{"formula": "In4SnS4", "sg": "#205", "xc": "PBEsol", "remark": "without LO-TO splitting", "ω_max(Γ) [cm-1]": 313}
{"formula": "Mg2Cd3S4Se", "sg": "#44", "xc": "PET-OMAD-S (machine-learned potential)", "remark": "without LO-TO splitting", "ω_max(Γ) [cm-1]": 366}
{"formula": "MgPbS2", "sg": "#26", "xc": "PBEsol", "remark": "without LO-TO splitting", "ω_max(Γ) [cm-1]": 355}
{"formula": "Bi3In3ZrTe8", "sg": "#166", "xc": "PET-OMAD-S (machine-learned potential)", "remark": "without LO-TO splitting", "ω_max(Γ) [cm-1]": 162}
{"formula": "Sc3HfZn4", "sg": "#123", "xc": "MACE-MPA-0 (machine-learned potential)", "remark": "without LO-TO splitting", "ω_max(Γ) [cm-1]": 188}
{"formula": "CsClF2", "sg": "#194", "xc": "PET-MAD-S 1.6 (machine-learned potential)", "remark": "without LO-TO splitting", "ω_max(Γ) [cm-1]": 508}
{"formula": "C2H7N3O2", "sg": "#2", "case": "at 3 GPa", "xc": "PET-OMAD-S+D3(BJ) (machine-learned potential)", "remark": "without LO-TO splitting", "ω_max(Γ) [cm-1]": 3137}
{"formula": "Ga5NAs3Sb", "sg": "#160", "xc": "PET-OMat-S (machine-learned potential)", "remark": "without LO-TO splitting", "ω_max(Γ) [cm-1]": 546}
{"formula": "Ag2CdSTe", "sg": "#156", "xc": "BEEF-vdW", "remark": "without LO-TO splitting", "ω_max(Γ) [cm-1]": 247}
{"formula": "SrSnF6", "sg": "#166", "xc": "PBEsol", "remark": "without LO-TO splitting", "ω_max(Γ) [cm-1]": 579}
{"formula": "Mg4SSe2Te", "sg": "#160", "xc": "PET-MAD-S 1.6 (machine-learned potential)", "remark": "without LO-TO splitting", "ω_max(Γ) [cm-1]": 371}
{"formula": "TiNi4In3", "sg": "I4/mmm", "xc": "MACE-MPA-0 (machine-learned potential)", "remark": "without LO-TO splitting", "ω_max(Γ) [cm-1]": 209}
{"formula": "NaLiZnTe2", "sg": "#119", "xc": "PBEsol", "remark": "without LO-TO splitting", "ω_max(Γ) [cm-1]": 346}
{"formula": "Mg4IrNiIn2", "sg": "P-6m2", "xc": "HSE06", "remark": "without LO-TO splitting", "ω_max(Γ) [cm-1]": 300}
{"formula": "Al2NP", "sg": "R3m", "xc": "rev-vdW-DF2", "remark": "without LO-TO splitting", "ω_max(Γ) [cm-1]": 637}
{"formula": "Co2Pt4AuNi", "sg": "#99", "xc": "PET-OMat-S (machine-learned potential)", "remark": "without LO-TO splitting", "ω_max(Γ) [cm-1]": 234}
{"formula": "GeSSe", "sg": "#186", "xc": "LDA", "remark": "without LO-TO splitting", "ω_max(Γ) [cm-1]": 353}
{"formula": "InGa3PSb3", "sg": "#38", "xc": "PBEsol", "remark": "without LO-TO splitting", "ω_max(Γ) [cm-1]": 310}
{"formula": "Cu2ZnPbSe3Te", "sg": "#8", "xc": "SevenNet-l3i5 (machine-learned potential)", "remark": "without LO-TO splitting", "ω_max(Γ) [cm-1]": 200}
{"formula": "Ni3AuCu2Sn2", "sg": "#38", "xc": "SevenNet-l3i5 (machine-learned potential)", "remark": "without LO-TO splitting", "ω_max(Γ) [cm-1]": 219}
{"formula": "FeAlPb", "sg": "#107", "xc": "PBEsol", "remark": "without LO-TO splitting", "ω_max(Γ) [cm-1]": 282}
{"formula": "KSbCl4", "sg": "C2/m", "xc": "SevenNet-0+D3(BJ) (machine-learned potential)", "remark": "without LO-TO splitting", "ω_max(Γ) [cm-1]": 252}
{"formula": "AsFCl2", "sg": "#8", "xc": "PET-MAD-S 1.6+D3(BJ) (machine-learned potential)", "remark": "doubtful: it relaxed to a cell whose proportions differ from the given one's by over 8%; without LO-TO splitting", "ω_max(Γ) [cm-1]": 598}
{"formula": "C28H20F4N6", "sg": "#11", "case": "at 3 GPa", "xc": "rVV10", "remark": "without LO-TO splitting", "ω_max(Γ) [cm-1]": 3367}
{"formula": "Ti2Ta5", "sg": "#139", "xc": "EAM (force field)", "remark": "without LO-TO splitting", "ω_max(Γ) [cm-1]": 245}
{"formula": "Sc2Al2B3N7", "sg": "Imm2", "xc": "PBEsol", "remark": "without LO-TO splitting", "ω_max(Γ) [cm-1]": 983}
{"formula": "C2H6N10O2", "sg": "#2", "case": "at 6 GPa", "xc": "r²SCAN+D3(BJ)", "remark": "without LO-TO splitting", "ω_max(Γ) [cm-1]": 3297}
{"formula": "Cu5Fe", "sg": "#65", "xc": "PET-OMat-S (machine-learned potential)", "remark": "without LO-TO splitting", "ω_max(Γ) [cm-1]": 256}
{"formula": "Ni2PbGa2", "sg": "P63/mmc", "xc": "PBEsol", "remark": "without LO-TO splitting", "ω_max(Γ) [cm-1]": 222}
{"formula": "lithium azide", "sg": "#166", "xc": "PBEsol", "remark": "without LO-TO splitting", "ω_max(Γ) [cm-1]": 2277, "measured": "LiN3 (C2/m): highest zone-centre phonon = 2092 cm⁻¹ (infrared-active asymmetric azide stretch)"}
{"formula": "AuAgBr5", "sg": "#12", "xc": "SevenNet-0 (machine-learned potential)", "remark": "without LO-TO splitting", "ω_max(Γ) [cm-1]": 239}
{"formula": "FeCo2Rh", "sg": "#12", "xc": "PET-OMat-S (machine-learned potential)", "remark": "without LO-TO splitting", "ω_max(Γ) [cm-1]": 271}